r²SCAN run on Ca-Cu-In compound Ca₃Cu₂In₉ (Immm) finished: volume = 23.9 Å³ per atom
r2SCAN+rVV10 run on Sr₁₂Bi₄PN₃ (Im-3m) finished: volume = 30.2 Å³ per atom
r2SCAN+rVV10 run on potassium copper uranium selenide (KCuUSe₄) (P2₁/m) finished: volume = 24.9 Å³ per atom
r²SCAN run on HfZr2TaN (P4/mmm) finished: volume = 17.9 Å³ per atom
r²SCAN run on Pt-Au-In compound PtAu₂In₆ (Immm) finished: volume = 22.9 Å³ per atom
r2SCAN+rVV10 run on CoNSe (C2/m) finished: volume = 19.6 Å³ per atom
r²SCAN run on U₄TiO₄Se₄ (C2/m) finished: volume = 20.3 Å³ per atom
r²SCAN run on thallium nickel sulfide (TlNi₂S₂) (I4/mmm) finished: volume = 18.4 Å³ per atom; vs measured: volume 18.36 Å³/atom (diffraction)